Computed values

| Compound | Symmetry | Case | Theory | Remark | Result | experiment |
|---|---|---|---|---|---|---|
| AlAgSiO$_{4}$ | I$\bar{4}$ | - | DFT-r2SCAN | - | mean electron mass 0.55 m_e | - |
| NbZr$_{3}$Si$_{2}$ | Cmcm | - | PET-OMAD-S (machine-learned potential) | - | bulk modulus 123 GPa | - |
| zinc-blende cadmium monosulfide | - | - | r2SCAN0 | - | theoretical smallest direct gap 3.103 eV | band gap = 2.4 eV (sphalerite) |
| Ca7As3O2 | I4/mmm | - | MS-PBEl | - | theoretical band gap 0.00 eV | - |
| InAl4BN6 | Cm | - | DFT-HSE06 | - | onset of strong absorption (10 per μm) 4.791 eV; reflectance at 589 nm 13.66 %; refractive index at 589 nm 2.172; extinction coefficient at 589 nm 0.000; refractive index at 193 nm 2.606; extinction coefficient at 193 nm 0.620 | - |
| orthorhombic AgCNS | - | biaxially strained by +2% in the (001) plane | DFT-PBEsol | - | theoretical band gap 2.11 eV | AgCNS (C2/c): band gap = 3.4 eV (powder, nanostructure, diffuse reflectance) |
| SrKAs | P4/nmm | fixed KSrSb cell | DFT-HSE06 | - | theoretical smallest direct gap 1.200 eV; hole mass (harmonic mean over directions) 1.194 m_e; median energy of the optical transitions 3.682 eV | - |
| VKCs$_{2}$Br$_{6}$ | Fm$\bar{3}$m | - | TM | - | volume 34.8 Å³/atom | - |
| HgCu$_{2}$GeS$_{4}$ | C2 | - | DFT-r2SCAN | - | density 5.491 g/cm³; mean distance to the nearest neighbour 2.310 Å | HgCu2GeS4 (tetragonal, low-temperature modification, I-42m): density = 5.5339 g/cm³ (X-ray density) |
| C$_{12}$H$_{11}$Cl$_{3}$CoN$_{6}$ | P$\bar{1}$ | at a pressure of 2 GPa | RS-DDH | - | net moment 0.09 μB/atom | - |
| Hg$_{7}$CdS$_{6}$Se$_{2}$ | P3m1 | - | MACE-MPA-0 (machine-learned potential) | without LO-TO splitting | top optical phonon 263 cm-1 | - |
| FePSe | P2$_{1}$/c | uniaxially strained by -1.5% along [001] | DFT-HSE06 | - | longest distance from P to its first shell of neighbours 2.319 Å; mean transverse strain 0.222 % | - |
| Ti$_{2}$SrEuO$_{6}$ | I$\bar{4}$2m | at a pressure of 4 GPa | HSE12s | - | largest spin moment on one atom 6.711 μB | - |
| AlAuSc | P$\bar{6}$2m | fixed ScAuIn cell | HSE12s | - | theoretical band gap 0.00 eV | - |
| Sc4RuAg3 | P4/mmm | - | vdW-DF2 | - | volume 20.5 Å³/atom | - |
| GaLiK$_{2}$F$_{6}$ | Fm$\bar{3}$m | at a pressure of 5 GPa | DFT-HSE06 | - | mean electron mass 0.65 m_e | - |